DFT results

14H-SiC, biaxially strained by +1.6% in the (0001) plane | GFN1-xTB (tight binding) | electron effective mass m* 0.65 m_e; vs measured: unstrained SiC (alpha, wurtzite, P63mc): electron mass = 0.6 m_e (300 K)
PAsO4 (#62), biaxially strained by -3% in the (100) plane, cell otherwise fixed | r2SCAN+D3(BJ) (remark: doubtful) | electron effective mass m* 1.20 m_e
Ta2O5 (#59) | PBE | electron effective mass m* 0.48 m_e
SnSb2Te4, 2D form, +0.75% equibiaxial in-plane strain | LDA | electron effective mass m* 0.09 m_e
BiAlO3 (#160), biaxially strained by +1.5% in the (0001) plane | PBEsol | electron effective mass m* 0.31 m_e
ordered BiTeCl0.5I0.5 (#156) | optB88-vdW | electron effective mass m* 0.23 m_e
BaB2S4 (#9), biaxially strained by +2.4% in the (100) plane, cell otherwise fixed | RPBE | electron effective mass m* 1.18 m_e
ordered YGa0.5Al0.5N2 (#156), at 3 gigapascals | PBE | electron effective mass m* 0.19 m_e
ordered In0.5Al0.5P0.5As0.5 (#25), under uniaxial strain of -1% in the [100] direction | PBEsol+D3(BJ) (remark: doubtful) | electron effective mass m* 0.10 m_e
ZrSiC2 (#186), biaxially strained by +0.75% in the (0001) plane | LDA | electron effective mass m* 0.49 m_e
Nb2O5 (#55) | WC (remark: doubtful) | electron effective mass m* 0.97 m_e; vs measured: Nb2O5 (α): electron mass = 4 m_e (oxygen-deficient, n-type, Seebeck effect)
Ga5AlN6 (P31m), +2% uniaxial strain along [11-20], other dimensions held | PBE | electron effective mass m* 0.18 m_e
NaIn5S8 (F-43m) | PBE | electron effective mass m* 0.10 m_e
Ba2LaNbS6 (#12), biaxially strained by -0.8% in the (001) plane | PBE | electron effective mass m* 0.49 m_e
ordered ScGa0.5Al0.5O3 (#8), with the lattice vectors of In2GaAlO6 | r2SCAN | electron effective mass m* 0.46 m_e
LiMnO2 (Fddd), -1.5% biaxial strain in the (001) plane | PBEsol (remark: doubtful) | electron effective mass m* 1.73 m_e
ordered K0.5Li0.5NbO3 (#155) | AM05 | electron effective mass m* 0.48 m_e
GaBiO3 (#167) | PBE | electron effective mass m* 0.45 m_e
ZrTi3O8 (C222), +1.5% uniaxial strain along [010] | PBE | electron effective mass m* 0.71 m_e
HgInGaTe4 (I-4) | r2SCAN | electron effective mass m* 0.11 m_e
ordered Ge0.2Si0.8C (#119), biaxially strained by +2.4% in the (001) plane | PBE | electron effective mass m* 0.34 m_e
Si (#12), under uniaxial strain of +2.4% in the [100] direction | GFN1-xTB (tight binding) (remark: doubtful) | electron effective mass m* 0.39 m_e; vs measured: unstrained Si (Fd-3m): electron mass = 0.26 mₑ (a conductivity mass)
RbLiTa2O6 (Pmm2), +2% uniaxial strain along [100] | PBE | electron effective mass m* 0.50 m_e
Y2GeSiO7 (#8), +1.5% uniaxial deformation along [001], cell otherwise fixed | vdW-DF-cx | electron effective mass m* 0.48 m_e